Calculated properties

In experiments on FePt3 (Pm-3m) at ambient pressure, the volume is 14.42 Å³/atom (diffraction). According to DFT-r2SCAN, L12 FePt3 (space group Pm-3m) (at 10 GPa) (remark: not the ground state) has a cell volume per atom of 14.2 Å3/atom. At the PET-MAD-S 1.6 (machine-learned potential) level, orthorhombic Y₄GeBiSe₂ (space group Imma) shows a cell volume per atom of 26.5 Å3/atom. At the DFT-HSE06 level, RhNi3Al4 (space group P4/mmm) shows a cell volume per atom of 12.1 Å3/atom. At the HSE06+D3 level, trigonal Ga₃Se₂S (space group P3m1) ((0001) biaxial strain, ε = -0.75%) shows a cell volume per atom of 23.8 Å3/atom. According to DFT-PBEsol, orthorhombic TaNb₅C₆ (space group Amm2) (same cell size and shape as TaNb₅N₆) has an electronic DOS in a window of about ±0.4 eV centered on the Fermi energy of 0.697 states/eV per atom. At the MACE-MPA-0 (machine-learned potential) level, Lu2C2N4O (space group C2/c) shows a B_0 of 141 GPa. At the DFT-r2SCAN level, orthorhombic Ni₃Mn₃Ga₂ (space group Pmmm) (same cell size and shape as Ni₃Zn₃Ga₂) shows a net spin moment of 1.56 Bohr magnetons per atom. At the DFT-r2SCAN level, orthorhombic Hf₂Zr₂CrN₅ (space group Immm) (alternating spin-up and spin-down (110) planes) (remark: doubtful: this method may have relaxed the cell to another structure than the given one) shows a cell volume per atom of 11.4 Å3/atom. According to DFT-PBEsol, tetragonal V₂CrMo₃Mn₆ (space group I4mm) (4.5 GPa) has an electronic DOS in a window of about ±0.4 eV centered on the Fermi energy of 1.065 states/eV per atom. According to DFT-r2SCAN, rhombohedral Ga₇PAs₆ (space group R3m) has a m_e* of 0.07 m_0. According to DFT-PBEsol, ScIr2Co (space group P4/mmm) has a cell volume per atom of 14.0 Å3/atom. At the DFT (LDA) level, orthorhombic HfNiSi₃ (space group Cmmm) shows a cell volume per atom of 14.3 Å3/atom. In the lab, unstrained BaSi2 (Pnma) shows a band gap of 1.24 eV (diffuse reflectance). According to evGW@r²SCAN, orthorhombic barium disilicide (space group Pnma) ((100) in-plane biaxial strain of +3.6%, no out-of-plane cell relaxation) has a calculated bandgap energy of 1.67 eV. As measured, unstrained C18H14N2S4 (P21/c) has a volume of 11.28 Å³/atom (295 K, diffraction). According to rVV10, monoclinic C₁₈H₁₄N₂S₄ (space group P2₁/c) ((100) biaxial strain, ε = -0.5%) has a cell volume per atom of 10.9 Å3/atom. In the lab, MgS (Fm-3m) shows a volume of 17.61 Å³/atom (diffraction). According to r²SCAN-L, NiAs-type magnesium sulphide has a cell volume per atom of 17.3 Å3/atom. According to LAK, monoclinic Y₄SnGeSe₂ (space group P2/m) has a ΔH_f of -1.37 eV atom⁻¹. At the PET-OMat-S (machine-learned potential) level, trigonal GaAl₂Bi₃ (space group P3m1) shows a cell volume per atom of 33.7 Å3/atom. When unstrained ZnSnP2 (I-42d) is measured, the band gap is 1.45 eV (298 K). According to DFT-HSE06, chalcopyrite-type zinc tin phosphide ((110) biaxial strain, ε = +2%) has a calculated minimum direct energy gap of 1.399 eV, an energy relative to the unstrained structure of 8.521 meV per atom and an average in-plane normal stress (+ tensile, − compressive) of 2.991 GPa. According to PBEsol0, alpha-zinc pyrovanadate has a calculated minimum direct energy gap of 5.079 eV. At the HSE06+D3(BJ) level, monoclinic C₄H₉N₇ (space group P2₁/m) (8 GPa) shows a calculated minimum direct energy gap of 5.726 eV. At the DFT-r2SCAN level, orthorhombic InGa₄P₂As₃ (space group Imm2) shows a cell volume per atom of 22.7 Å3/atom. According to DFT-r2SCAN, hexagonal Hf₃Ti₃CoSeS (space group P6̄) ((0001) biaxial strain, ε = -1.6%) has an ε_⊥ (normal to the (0001) plane) of 1.498 %. At the PET-OMat-S+D3(BJ) (machine-learned potential) level, triclinic Cu₂Ga₂SSe₃ (space group P1) shows a cell volume per atom of 20.8 Å3/atom. At the DFT-r2SCAN level, Mn2W5 (space group C2/m) shows a cell volume per atom of 15.0 Å3/atom. Measurements on unstrained Ti2AlN (MAX phase, P63/mmc) find a band gap of 0 eV (a metal, no gap). At the DFT (LDA) level, Ti2AlN (space group P63/mmc) (+1.6% uniaxial strain along [0001], other dimensions held) shows a calculated bandgap energy of 0.00 eV. Measurements on RbCoF3 (phase not stated) find an ordered moment of 3 μB (for Co, 4.2 K). According to SCAN, RbCoF3 (space group P4/mmm) (remark: doubtful: the run may have ended in a false, metastable or unconverged electronic or spin state) has an electronic DOS in a window of about ±0.4 eV centered on the Fermi energy of 0.715 states/eV per atom and a maximum spin magnetic moment on a single atom of 2.740 Bohr magnetons. As measured, Mg3N2 (cubic, Ia-3) has a formation enthalpy of -461 kJ/mol. According to RPA@r²SCAN, trigonal magnesium nitride (Mg₃N₂) (space group P3̄m1) has a ΔH_f of -0.80 eV atom⁻¹. According to HSEsol, tetragonal V₂MoGe₂ (space group P4/mbm) ((110) in-plane biaxial strain of +2%, no out-of-plane cell relaxation) has an electronic DOS in a window of about ±0.2 eV centered on the Fermi energy of 0.542 states/eV per atom, an energy relative to the unstrained structure of 16.05 meV per atom and an average in-plane normal stress (+ tensile, − compressive) of 8.788 GPa. According to DFT-HSE06, rhombohedral BaTa₂As₂O₁₁ (space group R3̄m) has a calculated minimum direct energy gap of 4.317 eV. According to GW (G0W0 from PBE), rhombohedral InAlSb₂ (space group R3m) ((0001) biaxial strain, ε = +2%) has a calculated bandgap energy of 0.68 eV. At the DFT-PBEsol level, rhombohedral Hf₃ZrCN₂ (space group R3m) (+3% [112̄0] uniaxial strain) shows an average strain perpendicular to the loading direction of -0.707 %. According to DFT-PBEsol, rhombohedral Cu₂NiSn (space group R3m) (2.5 GPa) has an electronic DOS in a window of about ±0.2 eV centered on the Fermi energy of 0.408 states/eV per atom.